Crystal; Symmetry; Method; Average volume per atom [Å³ per atom]; measured
T′-La2CuO4; I4/mmm; MACE-MPA-0 (machine-learned potential); 15; La2CuO4 (Cmce): volume = 13.63 Å³/atom (diffraction)